Simulation summary

Experiment gives unstrained PbTiO3 (tetragonal perovskite, P4mm) a highest zone-centre phonon of 626.8 cm⁻¹ (ceramic, 300 K, unpolarised Raman). At the GGA-PBEsol level, macedonite (PbTiO3) (+4.5% uniaxial strain along [110]) (remark: doubtful; without LO-TO splitting) shows a highest phonon wavenumber at q = 0 (without LO–TO splitting) of 605 1/cm.
At the PET-OMAD-S+D3(BJ) (machine-learned potential) level, InGaS2 (P-6m2) (-2.25% uniaxial strain along [1-100]) shows a volume of 22.1 Å³ per atom.
At the GGA-PBEsol level, CdMg4O5 (I-4m2, tetragonal) (+0.8% biaxial strain in the (001) plane) shows a strain-induced change in total energy of 0.424 meV per atom and a ⟨σ∥⟩ (tension positive) of 0.571 GPa.
At the GGA-PBEsol level, BaSrTa2O6 (Fm-3m, cubic) shows a Debye characteristic temperature from elastic data of 474.8 K.
At the r2SCAN+D3(BJ) level, BiSbSeTe2 (Cm, monoclinic) (-0.8% uniaxial strain along [100]) shows a strain-induced change in total energy of 0.178 meV per atom and a uniaxial stress (+ tensile, − compressive) of -0.201 GPa.
At the GGA-PBEsol level, BaPbHf2O6 (P4/mmm, tetragonal) (+1.5% biaxial strain in the (110) plane) shows a volume of 14.4 Å³ per atom.
At the HSE level, a sheet of ScTeI (remark: doubtful) shows an electron affinity of 4.09 eV.
According to GGA-PBE, TaTiSi2 (Cmmm, orthorhombic) (-2% biaxial strain in the (001) plane) has a density of states within about 0.2 eV of the Fermi energy of 0.542 states/eV per atom, a strain-induced change in total energy of 7.968 meV per atom and a ⟨σ∥⟩ (tension positive) of -3.923 GPa.
In experiments on KCl (Fm-3m), the volume is 30.94 Å³/atom (diffraction). At the PET-MAD-S 1.6 (machine-learned potential) level, sylvite (KCl) shows a volume of 31.1 Å³ per atom.
According to SCAN, InGaAlSb3 (Pmm2) (remark: doubtful: the gap is so narrow that the bands may be inverted) has an average electron effective mass of 0.02 m₀.
At the r²SCAN level, Al3As2Sb (Pm, monoclinic) shows a ΔHf of -0.48 eV atom⁻¹.
According to TPSS, WTiSi2 (Pmm2) has a density of states within about 0.2 eV of the Fermi energy of 0.399 states/eV per atom and an average electron speed at the Fermi level of 5.959 10⁵ m/s.
At the MACE-MPA-0+D3(BJ) (machine-learned potential) level, Y2InGaS6 (P-6m2) shows a K0 of 76 GPa.
At the GGA-PBEsol level, CaCu5-type LaCo5 (P6/mmm) (-1.5% uniaxial strain along [1-100], other dimensions held) shows an average nearest-neighbor distance of 2.479 Å, a distance from cobalt to the closest atom in its first coordination shell of 2.401 Å and a longest center-to-vertex distance in the Co coordination polyhedron of 2.463 Å.
At the r²SCAN level, Ti2V2Si3Pd (Pm, monoclinic) shows a distance from palladium to the closest atom in its first coordination shell of 2.354 Å and a longest center-to-vertex distance in the Pd coordination polyhedron of 2.991 Å.
At the GGA-PBEsol level, AlNO4 (P3_121, trigonal) (remark: without LO-TO splitting) shows a highest phonon wavenumber at q = 0 (without LO–TO splitting) of 1046 1/cm.
According to GGA-PBEsol, V3ReS8 (P-6m2) (at 0.5 GPa) has a net magnetization of 0.15 μB per atom.
According to GGA-PBEsol, NiHf2 (Fm-3m, cubic) has a lowest optical phonon frequency at Γ (imaginary shown as negative) of 151.1 1/cm.
According to GGA-PBEsol, ZrTiN2 (P4/mmm, tetragonal) has a density of states within about 0.2 eV of the Fermi energy of 0.406 states/eV per atom, an average electron speed at the Fermi level of 7.460 10⁵ m/s and a relative energy vs. the C2/m polymorph of 16.03 meV per atom.
At the GGA-PBEsol level, ScGaAl2N4 (Pm) shows a crystal density of 4.024 g/cm3, an average nearest-neighbor distance of 1.919 Å, an a-axis lattice constant of 5.142 Å, a lattice parameter b of 3.220 Å, a lattice constant c of 5.600 Å and an interaxial angle β in the conventional cell of 90.19 degrees.
Experiment gives Ge3N4 (Fd-3m) a highest zone-centre phonon of 854 cm⁻¹ (polycrystal, Raman). At the GGA-PBEsol level, Ge3N4 (I-43d, cubic) (remark: without LO-TO splitting) shows a highest phonon wavenumber at q = 0 (without LO–TO splitting) of 834 1/cm.
As measured, NiAs (P63/mmc) has a volume of 14.07 Å³/atom (diffraction). At the GGA-PBE level, niccolite (NiAs) shows a volume of 14.5 Å³ per atom.
At the GGA-PBEsol level, RuCo3GeSi3 (R3, rhombohedral) shows a density of states within about 0.2 eV of the Fermi energy of 0.600 states/eV per atom, a spin polarization around the Fermi energy of -42.70 % and a maximum local spin moment of 0.273 μ_B.
At the r²SCAN level, YScInN3 (I4mm, tetragonal) (+2% biaxial strain in the (100) plane) shows a volume of 13.4 Å³ per atom.
According to GGA-PBE, HfZr3O8 (P-4m2, tetragonal) (+1.6% biaxial strain in the (001) plane) has an a-axis lattice constant of 3.667 Å, a lattice constant c of 10.45 Å, a crystal density of 6.854 g/cm3, an average nearest-neighbor distance of 2.089 Å, a distance from zirconium to the closest atom in its first coordination shell of 2.089 Å and a longest center-to-vertex distance in the Zr coordination polyhedron of 2.091 Å.
According to r²SCAN, bcc Ta has a density of states within about 0.2 eV of the Fermi energy of 1.266 states/eV per atom and an average electron speed at the Fermi level of 6.125 10⁵ m/s.
At the GGA-PBE level, Zr2NbN3 (P-3m1, trigonal) (+3.6% biaxial strain in the (11-20) plane, other dimensions held) shows a density of states within about 0.2 eV of the Fermi energy of 0.411 states/eV per atom, a strain-induced change in total energy of 53.02 meV per atom and a ⟨σ∥⟩ (tension positive) of 18.93 GPa.
According to r2SCAN+D3(BJ), MoSTe (R3m, rhombohedral) (-1.6% biaxial strain in the (0001) plane) has a calculated smallest direct gap of 1.455 eV.
At the LDA level, MnPdPt2 (P4mm, tetragonal) shows a net magnetization of 1.01 μB per atom.
At the GGA-PBE level, NbVCSi (P4/mmm, tetragonal) shows a volume of 13.0 Å³ per atom.
According to GGA-PBE, MgSnZn2O4 (P-42m) (at 4 GPa) (remark: doubtful) has an average electron effective mass of 0.41 m₀.
According to GGA-PBE, MnNi2Si (Fm-3m, cubic) has a density of states within about 0.2 eV of the Fermi energy of 0.685 states/eV per atom, an average electron speed at the Fermi level of 3.982 10⁵ m/s, a spin polarization around the Fermi energy of -29.25 % and a maximum local spin moment of 3.233 μ_B.